* Mn2GaAlGe2 [#99], -0.8% (110) biaxial strain: GGA-PBEsol computed band gap 0.00 eV
* SnP2 [#205]: PBE+D3(BJ) computed band gap 0.00 eV
* ordered WS1.5Se0.5, atomically thin sheet, at the lattice parameters of Re2S3Se: WC computed band gap 1.73 eV
* GaAl3O6 [Pm], +0.8% biaxial strain in the (001) plane: LDA computed band gap 3.14 eV [measured: GaAl3O6 (alloy, R-3c): band gap = 7.88 eV (film, XPS energy-loss onset)]
* beta-silver(I) telluride [#14]: r²SCAN computed band gap 0.00 eV [measured: band gap = 0.06 eV]
* Ca3In2As4 [#58]: HSEsol computed band gap 0.80 eV
* TiNbO4 [I-4m2]: PW91 computed band gap 0.00 eV
* PtNiCu2Al4 [#25], shear strain of +4.5% between the [001] and [010] directions: GGA-PBE computed band gap 0.00 eV
* HfSSe, atomically thin sheet, +3.2% uniaxial strain along the shortest lattice vector: r²SCAN computed band gap 1.08 eV
* K6ZnTe4 [#186], at the lattice parameters of K6CdTe4: HSE06@PBE computed band gap 2.21 eV
* Ga3AlSb4 [Amm2], +2% uniaxial strain along [010]: LDA (remark: doubtful: the gap is so narrow that the bands may be crossed or inverted) computed band gap 0.14 eV
* LiCl [P63mc]: PBE+D3(BJ) computed band gap 5.84 eV [measured: LiCl (phase not stated): band gap = 9.4 eV (minimum gap)]
* MgAgZnSi [#216]: optB88-vdW computed band gap 0.00 eV
* zinc metasilicate (ZnSiO3) [#161]: GGA-PBE computed band gap 3.79 eV
* delafossite CuRhO2: GW (G₀W₀@PBE) computed band gap 1.47 eV [measured: band gap = 1.9 eV (3-layer polytype, powder, absorption edge in diffuse reflectance)]
* GeSi2O6 [#21], +2% (010) biaxial strain: HSE06@PBE computed band gap 6.43 eV
* Au4PF [#215]: GGA-PBE computed band gap 0.55 eV
* Sr2PbHf3O9 [#123], at 4 GPa: GGA-PBEsol computed band gap 3.09 eV
* In3GaSe2S2 [P3m1], +1.5% biaxial strain in the (0001) plane: r2SCAN+D3(BJ) computed band gap 0.63 eV
* Ga6TeS2Se3, sheet: HSE06@PBE computed band gap 2.75 eV
* ordered InP0.75As0.25 [#8], +1.5% (001) biaxial strain: PBEsol+D3 (remark: doubtful: the gap is so narrow that the bands may be crossed or inverted) computed band gap 0.14 eV
* Be2YN2Cl [#187], at the lattice parameters of Be2ScN2Cl: GGA-PBE computed band gap 0.65 eV
* Mg3S2Se [#164], +2% (11-20) biaxial strain: GGA-PBEsol computed band gap 1.73 eV
* ZrHf7Si8 [Pmmm], at 8 GPa: rSCAN computed band gap 0.00 eV
* rhombohedral perovskite BiAlO3: PW91 computed band gap 2.93 eV
* Sr2IrSnO6 [#123]: r²SCAN computed band gap 0.00 eV
* Ag2CuSn [#11], uniaxial [001] strain of -0.5%: GGA-PBE computed band gap 0.00 eV
* In2PBi [#160]: GGA-PBEsol computed band gap 0.00 eV
* 1T-hafnium diselenide [#164]: optB88-vdW computed band gap 0.55 eV [measured: band gap = 1.13 eV]
* Cs2K3LiO2Te [#115]: HSE06@PBE computed band gap 1.98 eV
* ordered W0.5Mo0.5S2 [#187], +2% (0001) biaxial strain: HSE computed band gap 1.10 eV [measured: unstrained W0.5Mo0.5S2 (alloy, P63/mmc): band gap = 1.4 eV (photoluminescence at ambient conditions)]
* Na2H6SnO6, atomically thin sheet: HSE06@PBE computed band gap 5.70 eV